Computed values

- AlNaTe2 (I4/mcm), at 1 GPa: PBE mean electron mass 0.29 m_e
- PtPd3Si4 (Amm2): MACE-MPA-0 (machine-learned potential) shear modulus (Hill average) 61.12 GPa, Young's modulus (Hill average) 162.8 GPa, Poisson's ratio (Hill average) 0.332, longitudinal speed of sound in a polycrystal 5.146 km/s, transverse speed of sound in a polycrystal 2.581 km/s, elastic Debye temperature 356.1 K
- HfS2 (P42/nmc): PBE energy of formation -1.30 eV/atom
- TlGaPAs (P3m1), +2% uniaxial strain along [0001], other dimensions held: MACE-MPA-0 (machine-learned potential) energy relative to the unstrained cell 3.349 meV/atom, uniaxial stress, positive in tension 2.038 GPa
- AgAu5Sn6 (P-3m1): SevenNet-0 (machine-learned potential) bulk modulus 67 GPa
- ordered Sn0.375Ge0.625 (Pm), -0.5% biaxial strain in the (001) plane: PBE density of states within about 0.2 eV of the Fermi level 0.107 states/eV per atom
- 8H-SZn (P63mc), +3% uniaxial strain along [0001]: r2SCAN volume 19.9 Å³/atom; vs experimental value: unstrained SZn (8-layer polytype, P63mc): volume 19.71 Å³/atom (diffraction)
- PbTe3Tl4 (I4/mcm), +1.5% biaxial strain in the (001) plane: r2SCAN lattice constant a 9.095 Å, lattice constant c 13.15 Å, density 8.595 g/cm³, mean distance to the nearest neighbour 3.219 Å, shortest distance from Tl to its first shell of neighbours 3.197 Å, longest distance from Tl to its first shell of neighbours 3.757 Å; vs experimental value: unstrained PbTe3Tl4 (tetragonal, I4/mcm): a = 8.841, c = 13.056 Å (X-ray diffraction), density 9.07 g/cm³ (experimental density)